Calculated properties

FeTeS (Pmn21); PET-OMat-S+D3(BJ) (machine-learned potential); atomic volume: 16.8 Å3/atom
Re₂Cr (P3̄m1); GGA-PBE; density of states N(E) averaged over approximately EF ± 0.2 eV: 1.063 states/eV per atom; average electron speed at the Fermi level: 4.238 10⁵ m/s
CoGe (Pnma); LAK (remark: doubtful); density of states N(E) averaged over approximately EF ± 0.4 eV: 0.593 states/eV per atom
ordered CsSn₂Cl₂.₅Br₂.₅ (Cm), +1.2% strain applied along the [100] axis; GGA-PBE; cell parameter a: 12.22 Å; lattice constant b: 15.73 Å; c: 8.555 Å; volumetric mass density: 3.773 g/cm³; mean NN distance: 2.823 Å; d_min(Cs–first shell): 3.716 Å
Sc2InGaO6 (Cm), Cm order with 57% unlike pairs; r²SCAN (remark: doubtful: it includes the strain energy of another functional's geometry); E − E(Cm order, 29% unlike pairs): -23.71 meV per atom
NiAs-type TiS, (0001)-plane biaxial strain: +1.5%; PET-OMAD-S (machine-learned potential); atomic volume: 14.5 Å3/atom [measured: unstrained TiS (P63/mmc): volume 15.18 Å³/atom (diffraction)]
ordered GeSe₀.₂₅Te₀.₇₅ (C2/m); GGA-PBEsol; atomic volume: 24.5 Å3/atom
BiInS₃ (P2₁/m); PET-OMat-S (machine-learned potential); formation energy from the elements: -0.45 eV per atom